DFT results

Crystal & Space group & Case & Theory & Remark & Result & experimental value \\
\hline
Pb$_2$CuAs$_3$ & No. 9 & under biaxial strain of +1.5% in the (010) plane & DFT-PBEsol & - & atomic volume 27.5 Å^3/atom & - \\
ScW2Si2 & P4/mbm & - & PET-MAD-S 1.6 (machine-learned potential) & - & shear modulus (VRH average) 106.8 GPa; Young's modulus (Voigt–Reuss–Hill average) 271.3 GPa; C$_{11}$ 316.2 GPa; C$_{12}$ 95.25 GPa; C$_{13}$ 154.8 GPa; C$_{33}$ 347.4 GPa & - \\
PtRbCsH$_2$ & No. 160 & - & DFT-PBEsol & - & atomic volume 28.8 Å^3/atom & - \\
Pb2SeTe & Pmm2 & +2.4% uniaxial strain along [010], other dimensions held & DFT (LDA) & doubtful: the gap is so narrow that the bands may be crossed or inverted & theoretical E$_g$^dir 0.052 eV & unstrained PbSe0.5Te0.5 (alloy, Fm-3m): band gap = 0.3 eV (300 K, optical gap) \\
PtZr$_6$Sb$_2$ & No. 189 & under biaxial strain of +1.2% in the (11$\bar{2}$0) plane & DFT-PBEsol & without LO-TO splitting & highest-frequency Γ mode without LO–TO splitting 222 1/cm & - \\
Sr2CaAu3Si6 & C2/m & - & DFT-PBEsol & - & electronic density of states near the Fermi level (within about 0.4 eV) 0.282 states/eV per atom & - \\
MgCa$_4$Se$_5$ & No. 166 & - & DFT-PBEsol & - & theoretical energy gap 1.93 eV & - \\
TaSi & No. 62 & - & DFT (LDA) & - & electronic density of states near the Fermi level (within about 0.2 eV) 0.524 states/eV per atom & - \\
W2V2CN3 & Pm & - & BLYP & - & electronic density of states near the Fermi level (within about 0.2 eV) 0.431 states/eV per atom & - \\
Ga$_4$Te$_3$Se$_3$ & No. 1 & - & PET-OMat-S (machine-learned potential) & - & ΔE$_f$ -0.45 eV per atom & - \\
Sn3SiO8 & P-4m2 & at 2.5 GPa & DFT-r2SCAN & - & minimum optical phonon frequency ω$_{min}$ at the Γ point (imaginary modes negative) -255.2 1/cm & - \\
Tl2PbICl3 & Cm & - & SevenNet-0 (machine-learned potential) & - & incompressibility 11 GPa & - \\
Cu$_4$AgTa & No. 216 & - & DFT-PBEsol & - & theoretical energy gap 0.00 eV & - \\
Ga$_5$Ti$_3$ & No. 47 & - & DFT-r2SCAN & - & D$_{calc}$ 6.613 g cm⁻³; avg. NN distance r$_{NN}$ 2.695 Å; cell parameter a 3.824 Å; b 4.001 Å; cell parameter along the c axis 8.080 Å; avg. NN distance at the Ga site (12 neighbors) 2.798 Å & - \\
Cd$_4$BrCl$_7$ & No. 6 & - & r²SCAN+D3(BJ) & - & avg. distance from Br to its 3 NNs 2.752 Å; avg. distance from Cl to its 3 NNs 2.644 Å & - \\
CaBaAs$_2$ & No. 187 & - & DFT (LDA) & without LO-TO splitting & highest-frequency Γ mode without LO–TO splitting 229 1/cm & - \\
Sc$_2$CF$_2$ & No. 166 & - & vdW-DF2 & - & incompressibility 61 GPa & - \\
Cu$_3$Ti$_2$Hf & No. 164 & - & DFT-PBEsol & - & atomic volume 14.9 Å^3/atom & - \\
Cu$_4$ZrMg & No. 216 & - & EAM (force field) & - & atomic volume 14.5 Å^3/atom & - \\
Fe2SnPb & Imm2 & - & DFT-HSE06 & - & atomic volume 20.4 Å^3/atom & - \\
Hf3SiO8 & P-43m & - & HSE06+BSE & - & lowest direct exciton binding energy 0.865 eV; photon energy of the first optically allowed exciton resonance 5.167 eV; refractive index at 589 nm including excitonic effects 2.127 & - \\
Ga$_2$SeS$_2$ & No. 8 & - & r²SCAN+D4 & - & energy relative to the composition-weighted average of Ga$_2$S$_3$ and Ga$_2$Se$_3$ in their Cm forms 3.415 meV atom⁻¹ & - \\
strontium zinc oxide & No. 63 & - & DFT-PBEsol & doubtful & reciprocal of the direction-averaged inverse hole effective mass 1.085 m₀ & - \\
SnMg$_4$Te$_5$ & No. 71 & - & PET-OMAD-S (machine-learned potential) & without LO-TO splitting & highest-frequency Γ mode without LO–TO splitting 222 1/cm & - \\